DFT results

| Formula | Symmetry | Case | Theory | Bulk modulus B [GPa] | measured |
|---|---|---|---|---|---|
| trigonal NiLiO6I | P312, no. 149 | - | LDA+U | 90 | - |
| LiBa2RuO6 | I4/mmm | on the lattice of LiSr2RuO6 | SevenNet-0 (machine-learned potential) | 157 | - |
| triclinic P8Se11O | P1, no. 1 | - | MACE-MPA-0+D3(BJ) (machine-learned potential) | 18 | - |
| tetragonal HgPb3S4 | P4/mmm, no. 123 | - | PET-OMAD-S (machine-learned potential) | 55 | - |
| trigonal Al4AgCo3 | P3m1, no. 156 | lattice fixed to that of Co3CuAl4 | rVV10 | 151 | - |
| tetragonal Ga2Pd5Mg | I4/mmm, no. 139 | - | r²SCAN | 147 | - |
| Mg6Rh4ZnCdSi4 | Cm | - | SevenNet-l3i5 (machine-learned potential) | 88 | - |
| orthorhombic Al6CoFeMn4 | Amm2, no. 38 | - | PET-OMat-S (machine-learned potential) | 147 | - |
| monoclinic ordered Ge0.5Si3.5C | Cm, no. 8 | - | PET-OMat-S (machine-learned potential) | 110 | - |
| orthorhombic Ga4InP2Sb3 | Imm2, no. 44 | - | PET-MAD-S 1.6 (machine-learned potential) | 54 | - |
| tetragonal Cu8Ru | I4/mmm, no. 139 | - | MACE-MPA-0 (machine-learned potential) | 145 | - |
| rhombohedral Ni3PtBa2 | R-3m, no. 166 | - | HSE | 82 | - |
| tetragonal CuCrTa2 | P4/mmm, no. 123 | - | GGA-PBEsol | 217 | - |
| tetragonal PbNb8 | I4/mmm, no. 139 | - | r²SCAN | 160 | - |
| tetragonal Zn4Ag4Cu | I4/mmm, no. 139 | lattice fixed to that of AuAg4Zn4 | GGA-PBEsol | 91 | - |
| tetragonal Zn2Nb | I4/mmm, no. 139 | - | GGA-PBEsol | 140 | - |
| hexagonal Pd2RuLa3Mg3 | P-62m, no. 189 | - | PET-OMat-S (machine-learned potential) | 60 | - |
| monoclinic W5MoNb | Cm, no. 8 | - | MACE-MPA-0 (machine-learned potential) | 342 | - |
| Al3BAs4 | Cm | - | SevenNet-l3i5+D3(BJ) (machine-learned potential) | 69 | - |
| monoclinic NiCu3Ru2W2 | Cm, no. 8 | - | GGA-PBEsol | 258 | - |
| hexagonal niobium disilicide | P6/mmm, no. 191 | - | r²SCAN | 164 | NbSi2 (P6222): bulk modulus = 191.5 GPa (single crystal, resonant ultrasound spectroscopy) |
| BaPdPO6 | P312 | - | r²SCAN | 117 | - |
| tetragonal Ni5PdPtFe | P4/mmm, no. 123 | - | PET-OMat-S (machine-learned potential) | 191 | - |
| VS2 | Pa-3 | - | rev-vdW-DF2 | 102 | - |